Computed values

At the DFT-PBEsol level, fluorite-type cobalt disilicide (+1.5% strain applied along the [001] axis) shows a DOS near E$_{F}$ (about ±0.2 eV) of 0.342 states/eV per atom, a ⟨v$_{F}$⟩ of 7.459 10⁵ m/s, an orientationally averaged unscreened plasma frequency of 6.428 eV, an in-plane Drude plasma frequency of 6.384 eV, a ħω_p,c of 6.515 eV and a ρ$_{0λ}$ averaged over transport directions of 9.285 10⁻¹⁶ Ω m². Experiment gives unstrained CoSi2 (Fm-3m) a plasma energy of 5.8 eV (optical). At the PW91 level, tetragonal LaRu$_{2}$P$_{2}$ in I4/mmm shows a DOS near E$_{F}$ (about ±0.2 eV) of 0.549 states/eV per atom. At the DFT-PBE level, D022 tantalum trialuminide shows a DOS near E$_{F}$ (about ±0.2 eV) of 0.165 states/eV per atom and a ⟨v$_{F}$⟩ of 3.443 10⁵ m/s. At the DFT-PBEsol level, Pt2Si in I4/mmm (+1.5% biaxial strain in the (001) plane) shows a DOS near E$_{F}$ (about ±0.2 eV) of 0.339 states/eV per atom, a ⟨v$_{F}$⟩ of 7.887 10⁵ m/s, an orientationally averaged unscreened plasma frequency of 6.840 eV, an in-plane Drude plasma frequency of 5.984 eV, a ħω_p,c of 8.290 eV and a ρ$_{0λ}$ averaged over transport directions of 10.93 10⁻¹⁶ Ω m². At the revPBE level, L12 lanthanum tristannide (remark: doubtful) shows a DOS near E$_{F}$ (about ±0.2 eV) of 0.621 states/eV per atom and a ⟨v$_{F}$⟩ of 5.936 10⁵ m/s. According to DFT (LDA), Li in Fm-3m (+2.4% biaxial strain in the (110) plane) has a DOS near E$_{F}$ (about ±0.2 eV) of 0.499 states/eV per atom, a ⟨v$_{F}$⟩ of 7.915 10⁵ m/s, an orientationally averaged unscreened plasma frequency of 6.526 eV, a ρ$_{0λ}$ averaged over transport directions of 9.678 10⁻¹⁶ Ω m² and an avg. in-plane stress (+ = tension) of 0.632 GPa. In the lab, unstrained Li (Im-3m) shows a plasma energy of 6.4 eV (by fitting optical data). According to r2SCAN+SOC, MoGeC2 in R3m (on the lattice of MoSiC2) has a DOS near E$_{F}$ (about ±0.2 eV) of 0.319 states/eV per atom and a ⟨v$_{F}$⟩ of 3.614 10⁵ m/s. At the DFT (r2SCAN) level, hexagonal AgCu$_{2}$In in P$\bar{6}$m2 shows a DOS near E$_{F}$ (about ±0.2 eV) of 0.327 states/eV per atom, an orientationally averaged unscreened plasma frequency of 7.824 eV, an in-plane Drude plasma frequency of 8.098 eV, a ħω_p,c of 7.244 eV, a ρ$_{0λ}$ averaged over transport directions of 9.489 10⁻¹⁶ Ω m² and a ρλ figure of merit for basal-plane transport of 8.917 10⁻¹⁶ Ω m².